Calculated properties

Q: What does DFT (PBEsol) give for Ag₂LiAsTe₄ in I-4?
A: The cell volume per atom is 29.9 Å³/atom.

Q: What does PET-OMat-S (machine-learned potential) give for La3SbAs2 in Immm?
A: The cell volume per atom is 31.5 Å³/atom.

Q: What does PET-OMat-S (machine-learned potential) give for HfHgS₂ in P3m1?
A: The cell volume per atom is 29.3 Å³/atom.

Task: estimate the DFT (PBEsol) result for TaMn in Pm-3m.
Answer: cell volume per atom 13.9 Å³/atom

Task: estimate the bond-order (force field) result for ordered Cd₀.₂₅Zn₀.₇₅Te in R3m (uniaxial strain ∥ [11-20]: +1.5%).
Answer: cell volume per atom 29.0 Å³/atom

Q: What does B3PW91 give for MgHfN₂ in R-3m?
A: The cell volume per atom is 11.2 Å³/atom.

Q: What does PET-OMAD-S (machine-learned potential) give for ZnSe (zinc monoselenide) in P3m1 (+2% biaxial strain parallel to (0001))?
A: The cell volume per atom is 23.0 Å³/atom.
Experimentally, unstrained ZnSe (F-43m) has a volume of 22.55 Å³/atom (diffraction).

Task: estimate the optB86b-vdW result for Ti₂VSn in P4/mmm.
Answer: cell volume per atom 16.8 Å³/atom

Q: What does rVV10 give for HfZrSnS₆ in R3?
A: The cell volume per atom is 23.4 Å³/atom.

Q: What does OFR2 give for Zr₃Au₂Ga in P4/mmm?
A: The cell volume per atom is 18.7 Å³/atom.

Task: estimate the DFT (PBEsol) result for TiNi2Si2 in I4/mmm.
Answer: cell volume per atom 12.6 Å³/atom

Task: estimate the PET-OMat-S (machine-learned potential) result for Cd₂Mg₃ZnTe₆ in P1.
Answer: cell volume per atom 34.2 Å³/atom

Task: estimate the PBEsol+D3(BJ) result for ilmenite-type zinc metagermanate.
Answer: cell volume per atom 9.9 Å³/atom

Q: What does rVV10 give for NbWS₃Te in P3m1?
A: The cell volume per atom is 21.0 Å³/atom.

Q: What does r2SCAN+D3(BJ) give for orthorhombic CuGeO3 in Pmma (-0.5% biaxial strain in the (001) plane) (remark: not the ground state)?
A: The cell volume per atom is 11.7 Å³/atom.
As measured, unstrained CuGeO3 (Pmma) has a volume of 11.98 Å³/atom (diffraction).

Task: estimate the DFT-LDA result for Zn₂Si in P-3m1.
Answer: cell volume per atom 13.9 Å³/atom

Task: estimate the HSEsol result for ordered Sc₄ZrMg₀.₅Zn₀.₅ in I4/mmm.
Answer: cell volume per atom 22.8 Å³/atom

Task: estimate the r2SCAN meta-GGA result for In₄BAs₄Sb in R3m.
Answer: cell volume per atom 26.9 Å³/atom

Task: estimate the DFT (PBEsol) result for Sc₂PdRh in P4/mmm.
Answer: cell volume per atom 16.8 Å³/atom

Q: What does PBEsol+D3 give for MgCdSSe in R3m (-0.75% biaxial strain in the (0001) plane)?
A: The cell volume per atom is 24.4 Å³/atom.

Q: What does r2SCAN meta-GGA give for ordered In₀.₆Ga₀.₄P₀.₄As₀.₆ in C2?
A: The cell volume per atom is 25.0 Å³/atom.

Task: estimate the MS1 result for In₃NP₂ in P3m1.
Answer: cell volume per atom 22.4 Å³/atom

Task: estimate the PET-OMAD-S (machine-learned potential) result for K₂AuH₅ in I4mm.
Answer: cell volume per atom 16.8 Å³/atom

Q: What does r2SCAN+D3(BJ) give for Ca2CdI5Br in Cm?
A: The cell volume per atom is 38.1 Å³/atom.